Calculations on Pd2PtB2 in C2 with DFT-HSE06 yield a calculated energy band gap of 0.0 eV.
Calculations on CrRhAu in P4/nmm with DFT-r2SCAN (remark: not the ground state; doubtful) yield an average DOS within approximately ±0.2 eV of the Fermi level of 1.041 states/eV per atom.
With DFT-PBEsol, we obtain for CsCaBiBr6 in P-31m, No. 162 an atomic volume of 39 Å³/atom.
Calculations on ZrFeSb in P63mc, No. 186 with r2SCAN+SOC yield an average DOS within approximately ±0.2 eV of the Fermi level of 0.404 states/eV per atom, a maximum local spin moment of 1.808 Bohr magnetons and a largest single-atom μ_orb (magnitude) of 0.043 Bohr magnetons.
With DFT-PBEsol, we obtain for CaMg5Se6 in C2/m (+1.6% biaxial strain in the (100) plane) a hole conductivity effective mass (directional harmonic mean) of 0.356 m_e, an energy difference ΔE with respect to the unstrained lattice of 4.038 meV per atom and an average in-plane stress (σxx + σyy)/2 (tensile > 0) of 1.909 GPa.
Calculations on Mg4La2PtCd in Amm2, No. 38 with PET-OMAD-S (machine-learned potential) yield an atomic volume of 24 Å³/atom.
With DFT-PBEsol, we obtain for Ba6Cr3O14 in P3 an average DOS within approximately ±0.4 eV of the Fermi level of 0.428 states/eV per atom, a spin polarization near EF of 79.93 % and a maximum local spin moment of 1.010 Bohr magnetons.
Calculations on shandite-type Rh3Pb2S2 (ε_biax = +0.8% in the (0001) plane) with DFT-PBEsol yield an average DOS within approximately ±0.2 eV of the Fermi level of 0.560 states/eV per atom, an energy difference ΔE with respect to the unstrained lattice of 1.505 meV per atom and an average in-plane stress (σxx + σyy)/2 (tensile > 0) of 1.572 GPa.
Calculations on ZrTe2 in R-3m, No. 166 with vdW-DF3-opt1 yield an average DOS within approximately ±0.2 eV of the Fermi level of 0.290 states/eV per atom and a mean Fermi speed of 4.456 10⁵ m/s.
Calculations on RhCo7 in P-6m2, No. 187 with BEEF-vdW yield an average DOS within approximately ±0.2 eV of the Fermi level of 0.875 states/eV per atom, a spin polarization near EF of -65.19 % and a maximum local spin moment of 1.721 Bohr magnetons.
With SevenNet-l3i5 (machine-learned potential), we obtain for Ti2Co3Al2 in R3m, No. 160 (remark: without LO-TO splitting) a highest optical phonon frequency at Γ of 439 cm⁻¹.
With DFT (LDA), we obtain for NaSrSbCl6 in P312, No. 149 a hole conductivity effective mass (directional harmonic mean) of 1.290 m_e.
With DFT-PBEsol, we obtain for HfGeO4 in Cmmm, No. 65 a ρ of 7.983 g/cm³, a mean nearest-neighbour distance of 1.937 Å, a unit cell dimension a of 6.500 Å, a b lattice parameter of 6.627 Å, a c lattice constant of 3.043 Å and an average distance from the Hf site to its 6 nearest neighbors of 2.056 Å.
With CHGNet 0.3.0+D3(BJ) (machine-learned potential), we obtain for beta-Li3N an atomic volume of 8 Å³/atom. In experiments on Li3N (P6/mmm), the volume is 11.36 Å³/atom (diffraction).
Calculations on Nb4Mo8IrRh3 in Cm with r2SCAN+SOC yield an average DOS within approximately ±0.4 eV of the Fermi level of 1.022 states/eV per atom.
With DFT-HSE06, we obtain for LiCu2InTiSe4 in P-42m, No. 111 an electron band mass of 1.04 m_e.